HSE06 run on CuBr2 (C2/m) finished: sizes of the largest moments within atomic spheres (Cu) = 0.56 μB, sizes of the largest moments within atomic spheres (Br) = 0.15 μB; vs measured: ordered moment = 0.39 μB (for Cu, 1.8 K, neutron powder diffraction)
HSE06 run on NaFeCr2O8 (C2/m, #12) finished: sizes of the largest moments within atomic spheres (Fe) = 4.04 μB
HSE06 run on Rb2K4Co2O5 (P4_2/mnm, #136) finished: sizes of the largest moments within atomic spheres (Co) = 2.39 μB, sizes of the largest moments within atomic spheres (O) = 0.16 μB
HSE06 run on Mn2VO3(PO4) (Cm, #8) finished: sizes of the largest moments within atomic spheres (Mn) = 4.16 μB, sizes of the largest moments within atomic spheres (V) = 0.20 μB
HSE06 run on MnIn2TeO8 (Cmmm, #65) finished: sizes of the largest moments within atomic spheres (Mn) = 2.65 μB
HSE06 run on AgMgF6 (P-31c, #163) finished: sizes of the largest moments within atomic spheres (Ag) = 0.40 μB, sizes of the largest moments within atomic spheres (F) = 0.22 μB
HSE06 run on CdFe3(CO3)4 (P1, #1) finished: sizes of the largest moments within atomic spheres (Fe) = 3.48 μB
HSE06 run on Pb2ZnNiO6 (R3, #146) finished: sizes of the largest moments within atomic spheres (Ni) = 1.71 μB